Calculated properties

- orthorhombic Cd3Zn2S4Te in #44: r2SCAN length of lattice vector a 4.091 Å, b-axis length 4.131 Å, lattice constant c 29.20 Å
- tetragonal Ta5Nb3C8 in #123, Hf-on-Ta substitution (Hf_Ta) (site 2 of 2), 1 in 10: SOGGA density of states within about 0.4 eV of the Fermi energy 0.319 states/eV per atom
- Co2Si3, slab model of the (0001) surface, about 9 Å thick, with Al for the outermost Si: PBEsol+DMFT max. long-lived d moment (PM state) 0.062 Bohr magnetons, largest instantaneous d-shell moment m_inst 1.305 Bohr magnetons, mass enhancement factor 1.168
- orthorhombic Cd3Zn2S5 in #44, (100) surface, 7.9 Å film: r2SCAN ionization potential (IP) 6.26 eV
- rhombohedral sodium hexachlorozirconate in #148: rVV10 (remark: without LO-TO splitting) top zone-centre optical mode 305 cm⁻¹
- tetragonal CaYSn2 in #123, Ge-on-Sn substitution (Ge_Sn), 1 in 16: WC density of states within about 0.4 eV of the Fermi energy 0.599 states/eV per atom
- wolframite-type FeMoO4 in P2/c, (001) surface, 9.8 Å film: HSE06 (remark: doubtful: the cells may be in different spin or electronic states, so their differences needn't come from the stated change) calculated VBM–CBM gap 0.88 eV
- monoclinic silver carbonate, Se-on-C substitution (Se_C), 1 in 6: HSE06 calculated max. energy gap near EF 2.099 eV, calculated highest occupied to lowest unoccupied eigenvalue gap 2.099 eV; vs observed: Ag2CO3 (P21/m): optical gap 2.36 eV (from a Tauc plot for an indirect gap, at an unstated temperature, by diffuse reflectance, on a powder)
- orthorhombic RhGeTe in #61, (001) surface, 11.5 Å film: PBEsol electron affinity χ 4.80 eV
- h-yttrium indium oxide, Ru-on-In substitution (Ru_In), 1 in 6: r2SCAN M_tot per cell 3 Bohr magnetons
- trigonal TiMo2Se6 in #156, Te-on-Se substitution (Te_Se) (site 6 of 6), 1 in 24: r2SCAN+rVV10+SOC (remark: doubtful: it includes the strain energy of another functional's geometry) substitution energy 0.70 eV
- K2VBr6 in C2/m, (110) surface, 11.7 Å film: r2SCAN+SOC ionization potential (IP) 6.29 eV
- CdFe2O4 in I41/amd: LDA largest on-site spin moment 3.957 Bohr magnetons
- hexagonal Ni3In in #194: BLYP (remark: doubtful: the average over energy may be far from the value at the Fermi level itself, and can even change the other way) electron spin polarization in an energy window around EF -19.57 %
- monoclinic Mn3Co2 in #15, (001) surface, 8.7 Å film: optPBE-vdW (remark: doubtful) density of states within about 0.2 eV of the Fermi energy 1.371 states/eV per atom, electron spin polarization in an energy window around EF -4.91 %, largest on-site spin moment 3.204 Bohr magnetons
- rhombohedral Mo2Mn3Co in #166: HSE06 cell volume per atom 11.8 Å³/atom